DFT results

According to GFN1-xTB (tight binding), monoclinic Zr₂SnPtS₈ [C2/m] (remark: doubtful: it relaxed to a cell whose proportions differ from the given one's by over 8%) has a volume of 19.0 Å³/atom.
According to DFT (PBEsol), trigonal MgAl₂Si₂ [P3̄m1] has a volume of 18.8 Å³/atom.
Experiment gives PbS (Fm-3m) a volume of 25.86 Å³/atom (120 K, diffraction). At the DFT (PBE) level, rock salt PbS shows a volume of 27.1 Å³/atom.
According to PBE+D3(BJ), monoclinic TaNbCl₈ [C2] has a volume of 24.1 Å³/atom.
Experiment gives SiS2 (I-42d) a volume of 21.34 Å³/atom (diffraction). According to SevenNet-l3i5 (machine-learned potential), tetragonal SiS₂ [I4̄2d] has a volume of 23.3 Å³/atom.
According to DFT (PBEsol), tetragonal NaLaHfZrO₆ [I4̄] has a volume of 13.2 Å³/atom.
At the DFT (PBEsol) level, trigonal TaCrN₂ [P3m1] shows a volume of 11.4 Å³/atom.
According to MACE-MPA-0 (machine-learned potential), monoclinic Si₅C₃Sn₂ [Cm] has a volume of 17.1 Å³/atom.
According to PET-MAD-S 1.6 (machine-learned potential), trigonal RbLi₂Au₃ [P3̄m1] has a volume of 23.3 Å³/atom.
According to MACE-MPA-0 (machine-learned potential), Al3GaP2As2 [Pm] has a volume of 22.2 Å³/atom.
At the PET-MAD-S 1.6 (machine-learned potential) level, monoclinic AuAlTe₂ [Cm] shows a volume of 30.7 Å³/atom.
According to vdW-DF-C09, trigonal Ge₂Al₂S₅ [P3̄m1] has a volume of 19.0 Å³/atom.
At the PET-OMat-S (machine-learned potential) level, monoclinic Al₆PSb₅ [Pm] shows a volume of 28.5 Å³/atom.
As measured, EuSe (Fm-3m) has a volume of 29.66 Å³/atom (diffraction). At the MACE-MPA-0 (machine-learned potential) level, cubic EuSe [Fm3̄m] shows a volume of 28.7 Å³/atom.
At the PET-OMat-S (machine-learned potential) level, Pd4GeSi3 [Pm] shows a volume of 15.5 Å³/atom.
At the PET-OMAD-S+D3(BJ) (machine-learned potential) level, WMoS3Se [Cm] shows a volume of 16.9 Å³/atom.
At the PET-MAD-S 1.6 (machine-learned potential) level, triclinic B₆AlInP₄As₄ [P1] shows a volume of 15.0 Å³/atom.
According to rev-vdW-DF2, monoclinic ZrSnS₄ [P2/m] has a volume of 22.9 Å³/atom.
According to optB88-vdW, LaNi2Pt3 [Cmmm] has a volume of 17.3 Å³/atom.
According to PBE+D3(BJ), trigonal Ga₂TeSe [P3m1] has a volume of 27.1 Å³/atom.
According to DFT-LDA, orthorhombic Hf₃CoRu₂B₃ [Amm2] has a volume of 12.0 Å³/atom.
According to r2SCAN meta-GGA, monoclinic SnGeSb₂Te₅ [Cm] has a volume of 32.9 Å³/atom.
Experimentally, CdSe (P63mc) has a volume of 28.05 Å³/atom (diffraction). According to bond-order (force field), sphalerite-type CdSe has a volume of 27.6 Å³/atom.
At the DFT (PBE) level, hexagonal Sr₂AgAuBi₂ [P6̄m2] shows a volume of 30.8 Å³/atom.
At the GFN1-xTB (tight binding) level, monoclinic SnGe₂Si₂₁ [Cm] shows a volume of 22.5 Å³/atom.
At the PET-OMAD-S+D3(BJ) (machine-learned potential) level, monoclinic GaAlPAs [Cm] shows a volume of 20.9 Å³/atom.
At the DFT (PBEsol) level, trigonal Co₂PtSi₆ [P3̄m1] shows a volume of 13.6 Å³/atom.
In experiments on PbSnO3 (Fd-3m), the volume is 15.39 Å³/atom (diffraction). According to DFT (PBEsol), cubic perovskite PbSnO₃ has a volume of 13.5 Å³/atom.
When WS2 (R3m) is measured, the volume is 17.74 Å³/atom (diffraction). At the r2SCAN+D3(BJ)-ATM level, rhombohedral WS₂ shows a volume of 18.2 Å³/atom.
At the optB88-vdW level, monoclinic W₂S₃Se [Cm] shows a volume of 19.1 Å³/atom.
According to SevenNet-l3i5 (machine-learned potential), trigonal BaCa₂Ta₃O₉ [P3̄m1] has a volume of 13.4 Å³/atom.
According to MACE-MPA-0+D3(BJ) (machine-learned potential), orthorhombic SnGeO₄ [Cmmm] has a volume of 10.9 Å³/atom.